Computed values

With GGA-PBEsol, we obtain for Bi2Se2S [P2/m] a calculated band gap of 0.27 eV.

Calculations on the (110) surface of PbSn4Te5 [I4/mmm] (12.9 Å film) with HSE yield an electron affinity of 3.42 eV.

With PET-OMAD-S+D3(BJ) (machine-learned potential), we obtain for a neutral In vacancy (site 1 of 4) in In4Se3S [P3m1] (32-atom cell, from the pure elements) a defect formation energy of 2.29 eV.

Calculations on pyrite-type OsSe₂ with r²SCAN (remark: doubtful) yield a density of states within about 0.4 eV of the Fermi level of 0.057 states/eV per atom.

Calculations on the (10-10) surface of wurtzite AlP [P63mc] (16.7 Å film) with HSE06@PBE yield an electron affinity of 3.59 eV.

With MACE-MPA-0+D3(BJ) (machine-learned potential), we obtain for ScGaAlN3 [P3m1] an energy of formation of -1.23 eV per atom.

With GGA-PBEsol, we obtain for TiVMo₂O₈ [P1̄, #2] a volume of 10.5 Å³ per atom.

With GW (G₀W₀@PBE), we obtain for SrPbTi₂O₆ [Fm3̄m, #225] a calculated band gap of 3.29 eV. In the lab, Pb0.5Sr0.5TiO3 (alloy) shows an optical gap of 3.55 eV (film).

Calculations on brucite-type CdH₂O₂ with r2SCAN+rVV10 yield a volume of 9.7 Å³ per atom. In experiments on CdH2O2 (Cm), the volume is 9.85 Å³/atom (diffraction).

Calculations on BaSrPt₂Sb₆ [C2, #5] with GGA-PBE yield a lattice constant a of 7.472 Å, a lattice constant b of 10.09 Å and a lattice constant c of 7.490 Å.

With GGA-PBEsol, we obtain for Ca₃Ag₃As₂P [P6̄, #174] a shear modulus (Hill average) of 44.09 GPa, a Young's modulus (Hill average) of 110.1 GPa, a highest zone-centre vibration of the computed cell of 255.5 cm⁻¹, an energy of mixing from CaAgP and CaAgAs in the P-62m structure of 0.540 meV/atom, a Poisson's ratio (Hill average) of 0.249 and a longitudinal speed of sound in a polycrystal of 4.794 km/s.

Calculations on cadmium substituting for lead (CdPb) in Ga₄PbSi [R3m, #160] (1 out of 4) with GGA-PBEsol yield a substitution energy of -0.07 eV.

Calculations on tin substituting for gallium (SnGa) in GaSb [I4̄m2, #119] (x_Sn = 6.25%) with GGA-PBE yield a density of states within about 0.4 eV of the Fermi level of 0.410 states/eV per atom.

Calculations on Ti4In2CN [P-3m1] with GGA-PBEsol yield a lattice constant a of 3.094 Å and a lattice constant c of 13.88 Å.

Calculations on the (100) facet of NaBiS₂ [Fdd2, #43] (6.1 Å thick) with GGA-PBE yield a surface energy of 0.55 J/m².

With GGA-PBE, we obtain for tin substituting for silicon (SnSi) in SrAg₂Si₂ [I4/mmm, #139] (1 out of 10) a substitution energy of 0.05 eV.

Calculations on gold substituting for platinum (AuPt) in HfPtSi [Pnma, #62] (x_Au = 25%) with GGA-PBEsol yield a lattice constant a of 6.541 Å, a lattice constant b of 3.897 Å, a lattice constant c of 7.531 Å, a mean distance from the doped site to its 4 nearest neighbours of 2.538 Å and a change in volume per atom of 1.361 %.

Calculations on NbW₄ [I4/mmm, #139] with r²SCAN yield a volume of 16.3 Å³ per atom.

Calculations on magnesium substituting for cadmium (MgCd) (site 2 of 3) in Cd₃HgZn₂S₆ [Cm, #8] (1 out of 9) with SevenNet-0 (machine-learned potential) yield a substitution energy of -1.56 eV.

With PET-OMat-S (machine-learned potential), we obtain for a neutral lead-on-tin antisite defect (PbSn) in SnPb₃Te₄ [Pm3̄m, #221] (32-atom simulation cell, with respect to the elemental phases) a defect formation energy of -0.27 eV.

With DFT-LDA, we obtain for SbAs [R3m, #160] a density of states within about 0.4 eV of the Fermi level of 0.179 states/eV per atom.

Calculations on Ba₂CaNBi [P4/mmm, #123] with GGA-PBEsol yield a bulk modulus of 44 GPa.

With GGA-PBE, we obtain for BaSnGe2 [Cmcm] a density of states within about 0.4 eV of the Fermi level of 0.349 states/eV per atom.

With GGA-PBEsol, we obtain for a (111)-cut slab of CoSi₂ (about 9 Å thick, with copper in place of the outermost silicon) a mean distance to the nearest neighbour of 2.254 Å, a height between the outermost atoms of 7.492 Å and a distance from a replaced site to the nearest atom of the rest of the film of 2.320 Å.

Calculations on EuAl₂Ga₂ [I4/mmm, #139] with GGA-PBEsol yield a density of states within about 0.4 eV of the Fermi level of 0.734 states/eV per atom, a spin polarisation near the Fermi level of 49.88 % and a largest spin moment on one atom of 6.719 μB.

With GGA-PBEsol, we obtain for carbon substituting for nitrogen (CN) (next to 1 B) in Ca₃BN₃ [P4/mmm, #123] (1 out of 12) a lattice constant a of 3.510 Å, a lattice constant c of 8.112 Å, a mean distance from the doped site to its nearest neighbour of 1.427 Å and a change in volume per atom of -0.034 %.

With PBE+D3, we obtain for the (010) facet of InGa₃As₃Sb [Cm, #8] (10.4 Å thick) an electron affinity of 4.13 eV.

Calculations on a 2D sheet of Sn₂S₃Se with DFT-LDA (remark: doubtful: it includes the strain energy of another functional's geometry) yield an energy of formation of -0.44 eV per atom.

Calculations on a 2D sheet of In₂Te₃ [R3̄m, #166] (thickness 1 layer) with PBE+D3(BJ) yield a cleavage energy of 0.54 J/m².

Calculations on the (110) facet of KAg₃Se₂ [C2/m, #12] (4.2 Å thick) with GGA-PBE yield a surface energy of 0.21 J/m².

With DFT-LDA, we obtain for the (010) facet of AuCuSn₂ [Pnnm, #58] (14.4 Å thick) a density of states within about 0.2 eV of the Fermi level of 0.432 states/eV per atom.

With HSE06@PBE, we obtain for the (100) facet of Li₂PbGeS₄ [I4̄2m, #121] (9.7 Å thick) a calculated band gap of 2.73 eV. As measured, bulk Li2PbGeS4 (tetragonal, I-42m) has a band gap of 2.41 eV.